First-principles data

Calculations on A15 Mo3Al (space group Pm-3n) with DFT (PBE) yield an average volume per atom of 15.3 A^3/atom. Calculations on FeCo3 (space group Pm-3m, #221) with DFT (PBEsol) yield an average volume per atom of 10.6 A^3/atom. With PBE+D3(BJ), we obtain for SnTaSe4 (space group P2/m, #10) an average volume per atom of 24.2 A^3/atom. Calculations on wurtzite AlAs with GFN1-xTB (tight binding) yield an average volume per atom of 21.7 A^3/atom. In experiments on AlAs (F-43m), the volume is 22.67 Å³/atom (diffraction). With MACE-MPA-0 (machine-learned potential), we obtain for PbCsBr2Cl (space group P4/mmm, #123) an average volume per atom of 41.6 A^3/atom. With DFT (PBE), we obtain for B2 FeCr an average volume per atom of 11.3 A^3/atom. Calculations on AlW2Mo (space group Imm2, #44) with EAM (force field) yield an average volume per atom of 16.3 A^3/atom. Calculations on CdBa3O4 (space group Pm-3m, #221) with MACE-MPA-0 (machine-learned potential) yield an average volume per atom of 20.1 A^3/atom. Calculations on ZnMgSe2 (space group P3m1, #156) with MACE-MPA-0 (machine-learned potential) yield an average volume per atom of 25.5 A^3/atom. With r²SCAN+D4, we obtain for chalcopyrite AgInSe2 (space group I-42d) an average volume per atom of 27.7 A^3/atom. Experiment gives it a volume of 27.00 Å³/atom (diffraction). With DFT (PBE), we obtain for Al3Mg5 (space group Amm2, #38) an average volume per atom of 20.1 A^3/atom. Calculations on CuAg2NaI4 (space group P-42m, #111) with PET-MAD-S 1.6 (machine-learned potential) yield an average volume per atom of 34.8 A^3/atom.